Computed values

compound & space group & system & method & remark & result & experimental value \\
\hline
Sc-Pt-Pd-Ga compound Sc2PtPdGa4 & - & (010) slab, ~8 Å thick, indexed on the ordered crystal's axes & DFT-HSE06 & doubtful: this k-mesh is coarse for a metal & WF 4.4 eV & - \\
MgV2O5 & Cmcm & - & DFT-PBEsol & - & largest local spin magnetic moment μ_spin 0.739 μ_B & - \\
ZrCoGe & P4/nmm & (100) surface, 9.5 Å film & DFT-r2SCAN & - & specific surface energy 2.1 J/m^2 & - \\
rubidium iodate & No. 31 & substitutional F on the O site (FO) (2-fold site), 1 out of 24 & DFT-HSE06 & - & calculated largest gap near EF 1.844 eV; calculated occupied-unoccupied gap 1.844 eV; total spin moment per cell 1 μ_B; largest local spin magnetic moment μ_spin 0.161 μ_B & undoped RbIO3 (R3m): optical gap 4.0 eV (at an unstated temperature) \\